First-principles data

We ran r²SCAN+rVV10 on CaIrGaMg [R3m] and found that its near-Fermi-level density of states (DOS, window half-width ≈ 0.2 eV) is 0.601 states/eV per atom and its average electron speed at the Fermi level is 4.432 10⁵ m/s. We ran r2SCAN on LiSnAs [R-3m] (-3% biaxial strain in the (10-10) plane, other dimensions held) and found that its average nearest-neighbor distance is 2.627 Å, its shortest Li nearest-neighbour distance is 2.564 Å and its largest Li–ligand distance in the first coordination shell is 2.927 Å. We ran r2SCAN on Cd2Hg3STe4 [#8] (uniaxially strained by -1.6% along [010]) and found that its computed VBM–CBM gap is 0.00 eV. We ran SCAN on C15 NbCo2 [Fd-3m] (+3% biaxial strain in the (001) plane, other dimensions held) and found that its near-Fermi-level density of states (DOS, window half-width ≈ 0.2 eV) is 1.592 states/eV per atom. We ran PET-OMAD-S (machine-learned potential) on Ca2STe [#166] and found that its shear modulus (VRH average) is 32.26 GPa, its isotropic Young's modulus in the Voigt–Reuss–Hill (VRH) scheme is 79.43 GPa, its single-crystal elastic constant C11 is 89.05 GPa, its single-crystal elastic constant C12 is 26.52 GPa, its single-crystal elastic constant C13 is 32.23 GPa and its single-crystal elastic constant C33 is 83.09 GPa. When fluorite cerium dioxide (under biaxial strain of -1% in the (001) plane) is calculated with PET-OMat-S+D3(BJ) (machine-learned potential), the mean atomic volume is 13.2 Å³ per atom. Experimentally, unstrained CeO2 (Fm-3m) has a volume of 13.20 Å³/atom (diffraction). We ran r2SCAN on BaSrLa4Ca2O10 [#97] and found that its ρ_calc is 5.711 g cm⁻³, its average nearest-neighbor distance is 2.310 Å, its a-axis lattice constant is 6.925 Å, its lattice parameter c is 12.38 Å and its average distance from the Ca site to its 4 nearest neighbors is 2.160 Å. When TiNb2CN2 [#156] is calculated with PET-OMat-S (machine-learned potential) (remark: without LO-TO splitting), the top zone-centre optical mode is 633 cm⁻¹. When WMoRuPt [#47] is calculated with PBEsol, the near-Fermi-level density of states (DOS, window half-width ≈ 0.2 eV) is 0.569 states/eV per atom, the average electron speed at the Fermi level is 5.790 10⁵ m/s, the shear modulus (VRH average) is 177.6 GPa, the isotropic Young's modulus in the Voigt–Reuss–Hill (VRH) scheme is 450.4 GPa, the ν (Hill average) is 0.268 and the polycrystalline longitudinal elastic wave velocity vl is 5.863 km/s. When Ti6Ru2Zn3Cd [#107] is calculated with r²SCAN-L (remark: doubtful: it includes the strain energy of another functional's geometry), the E_f is -0.31 eV atom⁻¹. When In2Al3As3P2 [#160] is calculated with HSE06, the computed direct gap Eg,dir is 2.178 eV. When ZrVB4 [#191] (2/2 superlattice) is calculated with HSE06, the computed VBM–CBM gap is 0.00 eV.